First-principles data

Sr3Fe2O5Cl2 (space group I4/mmm) | r²SCAN+U and HSE06 | high-frequency dielectric constant ε_∞: 4.08 | ε_ion: 14.3 | index of refraction (n): 2.02 | birefringence: 0.106 | below-bandgap Fresnel reflectance: 0.114 | α_e: 22.6 Å³ per formula unit
Cs2Hg3I8·H2O (space group Cm) | r²SCAN and r²SCAN+rVV10 | high-frequency dielectric constant ε_∞: 4.29 | ε_ion: 4.83 | index of refraction (n): 2.07 | birefringence: 0.078 | below-bandgap Fresnel reflectance: 0.122 | α_e: 72.9 Å³ per formula unit
ZnIn2Se2S2 (space group C2) | r²SCAN and r²SCAN+rVV10 | high-frequency dielectric constant ε_∞: 6.24 | ε_ion: 3.36 | index of refraction (n): 2.50 | birefringence: 0.046 | below-bandgap Fresnel reflectance: 0.183 | α_e: 26.8 Å³ per formula unit
GeVF5 (space group C2/c) | HSE06 | high-frequency dielectric constant ε_∞: 2.67 | index of refraction (n): 1.63 | birefringence: 0.114 | below-bandgap Fresnel reflectance: 0.058 | α_e: 8.42 Å³ per formula unit
KNaSO4 (space group P3m1) | HSE06 | high-frequency dielectric constant ε_∞: 2.22 | index of refraction (n): 1.49 | birefringence: 0.007 | below-bandgap Fresnel reflectance: 0.039 | α_e: 6.66 Å³ per formula unit; vs observed: refractive index = 1.49 (powder, at 589 nm, in the basal plane, grain immersion)
CuNiSbS3 (space group P212121) | r²SCAN | high-frequency dielectric constant ε_∞: 18.4 | ε_ion: 7.90 | index of refraction (n): 4.28 | birefringence: 0.513 | below-bandgap Fresnel reflectance: 0.386 | α_e: 22.9 Å³ per formula unit
6H-perovskite Ba3HoRu2O9 | HSE06 | high-frequency dielectric constant ε_∞: 5.60 | index of refraction (n): 2.37 | birefringence: 0.513 | below-bandgap Fresnel reflectance: 0.165 | α_e: 31.5 Å³ per formula unit
Cs4Fe2S5 (space group P-1) | r²SCAN+rVV10 and HSE06 | high-frequency dielectric constant ε_∞: 4.05 | ε_ion: 4.17 | index of refraction (n): 2.01 | birefringence: 0.281 | below-bandgap Fresnel reflectance: 0.113 | α_e: 41.4 Å³ per formula unit
fresnoite-type K2V3O8 | HSE06 | high-frequency dielectric constant ε_∞: 3.15 | index of refraction (n): 1.77 | birefringence: 0.215 | below-bandgap Fresnel reflectance: 0.078 | α_e: 20.7 Å³ per formula unit
PbFe2(AsO4)2(OH)2 (space group C2/m) | HSE06 | high-frequency dielectric constant ε_∞: 3.94 | index of refraction (n): 1.99 | birefringence: 0.098 | below-bandgap Fresnel reflectance: 0.109 | α_e: 23.4 Å³ per formula unit; vs observed: PbFe2(AsO4)2(OH)2 (carminite, Cccm): refractive index = 2.07 (at 589 nm, least principal value, natural mineral, Mapimi), size of the birefringence = 0.01 (single crystal, at 589 nm)
Cs2MnBr4 (space group Pnma) | HSE06 | high-frequency dielectric constant ε_∞: 2.82 | index of refraction (n): 1.68 | birefringence: 0.023 | below-bandgap Fresnel reflectance: 0.064 | α_e: 24.0 Å³ per formula unit
CsHIF7 (space group P-1) | HSE06 | high-frequency dielectric constant ε_∞: 2.17 | index of refraction (n): 1.47 | birefringence: 0.030 | below-bandgap Fresnel reflectance: 0.037 | α_e: 11.1 Å³ per formula unit
SrAlSiN3 (space group P21) | HSE06 | high-frequency dielectric constant ε_∞: 4.43 | index of refraction (n): 2.10 | birefringence: 0.061 | below-bandgap Fresnel reflectance: 0.127 | α_e: 9.33 Å³ per formula unit
La2Si3O9 (space group P63/m) | HSE06 | high-frequency dielectric constant ε_∞: 2.86 | index of refraction (n): 1.69 | birefringence: 0.012 | below-bandgap Fresnel reflectance: 0.066 | α_e: 18.5 Å³ per formula unit
K4SrU3O12 (space group Im-3m) | HSE06 | high-frequency dielectric constant ε_∞: 3.69 | index of refraction (n): 1.92 | birefringence: 0.000 | below-bandgap Fresnel reflectance: 0.099 | α_e: 37.2 Å³ per formula unit
K2Na2Gd4Nb2O13 (space group C2/c) | HSE06 | high-frequency dielectric constant ε_∞: 3.38 | index of refraction (n): 1.84 | birefringence: 0.036 | below-bandgap Fresnel reflectance: 0.087 | α_e: 35.7 Å³ per formula unit